DFT results

Task: estimate the PBEsol result for SbBP2 (P3m1) (fixed AlBP2 cell).
Answer: D(E) averaged from about 0.2 eV below to about 0.2 eV above EF 0.515 states/eV per atom

As measured, unstrained GaN (P63mc) has a volume of 11.52 Å³/atom (diffraction).
Q: What does Tersoff (force field) give for hexagonal gallium nitride (biaxial ε∥ = +2.4%, (11-20) plane)?
A: The atomic volume is 11.7 Å³ per atom.

Experiment gives Au (P63/mmc) a volume of 17.77 Å³/atom (diffraction).
Task: estimate the PBEsol result for 2H-gold (remark: doubtful).
Answer: atomic volume 17.3 Å³ per atom

Q: What does MACE-MPA-0 (machine-learned potential) give for Zr2SnTiO8 (I-42m)?
A: The ΔEf is -2.92 eV/atom.

Task: estimate the HSE06 result for a two-dimensional crystal of CoCl2 (cobalt(II) chloride) (+1.2% equibiaxial in-plane strain).
Answer: highest spin moment of any atom 2.688 μB

Measurements on unstrained SrSb2O6 (P-31m) find a band gap of 5.0 eV (powder, optical).
Q: What does PBE give for SrSb2O6 (strontium metaantimonate) (P-31m) (fixed CaSb2O6 cell)?
A: The theoretical bandgap energy is 3.21 eV.

Q: What does PBE give for Li2ZnSnS4 (I-4)?
A: The hole effective mass mh* harmonically averaged over directions is 0.609 m_0.

Q: What does r2SCAN give for WHf2SiO8 (Pm)?
A: The length of lattice vector a is 4.684 angstrom, the unit cell dimension b is 2.991 angstrom, the length of lattice vector c is 9.393 angstrom, the crystal density is 8.794 g/cm³, the avg. NN distance rNN is 1.922 angstrom and the β (conventional cell) is 90.09 °.

Q: What does SevenNet-l3i5 (machine-learned potential) give for Ga3Al3As5Sb (P3m1)?
A: The GH is 27.83 GPa, the isotropic Young's modulus in the Voigt–Reuss–Hill (VRH) scheme is 72.11 GPa, the elastic stiffness constant C11 is 98.64 GPa, the elastic stiffness constant C12 is 38.53 GPa, the elastic stiffness constant C13 is 36.98 GPa and the elastic stiffness constant C33 is 106.8 GPa.

Task: estimate the PBEsol result for Sr2CrPbO6 (Fm-3m).
Answer: magnetization M 0.20 μ_B/atom

In the lab, SiC (3C, F-43m) at ambient pressure shows a = 4.36 Å (300 K) and a density of 3.2 g/cm³ (300 K).
Task: estimate the PBE result for 3C-SiC (F-43m) (at 10 GPa).
Answer: length of lattice vector a 4.324 angstrom, crystal density 3.294 g/cm³, avg. NN distance rNN 1.872 angstrom and shortest interatomic distance involving Si 1.872 angstrom

Task: estimate the HSE06@PBE result for ZrSi5N8 (Pm).
Answer: theoretical bandgap energy 4.02 eV

Q: What does LDA give for SnSi3 (P-4m2) (biaxial ε∥ = -3%, (001) plane)?
A: The atomic volume is 22.0 Å³ per atom.

Q: What does r2SCAN give for ThTc2Si2 (I4/mmm) (biaxial ε∥ = -1.6%, (001) plane)?
A: The D(E) averaged from about 0.2 eV below to about 0.2 eV above EF is 0.920 states/eV per atom, the strain energy per atom is 2.985 meV per atom and the mean in-plane normal stress in the tension-positive convention is -1.556 GPa.

Q: What does LDA give for CoNi2AgAl4 (P4/mmm)?
A: The ΔEf is -0.50 eV/atom.

As measured, AlSb (F-43m) at ambient pressure has a highest zone-centre phonon of 319 cm⁻¹ (infrared reststrahlen reflectivity).
Task: estimate the r2SCAN result for AlSb (aluminum antimonide) (R-3m) (under 8 GPa) (remark: without LO-TO splitting).
Answer: highest Γ-point phonon frequency 234 cm^-1